At the r²SCAN+rVV10 level, C7H5BrClNO2 (space group #1) shows an energy of formation of -0.2 eV/atom.
According to r2SCAN, Pt2YLa2 (space group #127) has an energy of formation of -1.0 eV/atom.
At the r2SCAN level, Rh4Y3Ge4 (space group #71) shows an energy of formation of -1.0 eV/atom.
According to r²SCAN+rVV10, C4H8N2O3 (space group #4) has an energy of formation of -0.6 eV/atom. In the lab, it shows a formation enthalpy of -0.481 eV/atom (combustion calorimetry).
According to r2SCAN, ThSrN2 (space group #194) has an energy of formation of -1.5 eV/atom.
According to r2SCAN, Sc2Zr3 (space group R-3m) has an energy of formation of 0.1 eV/atom.
At the r2SCAN level, Am3O3S (space group #148) shows an energy of formation of -2.9 eV/atom.
According to r2SCAN, Cu6La5 (space group #65) has an energy of formation of -0.2 eV/atom.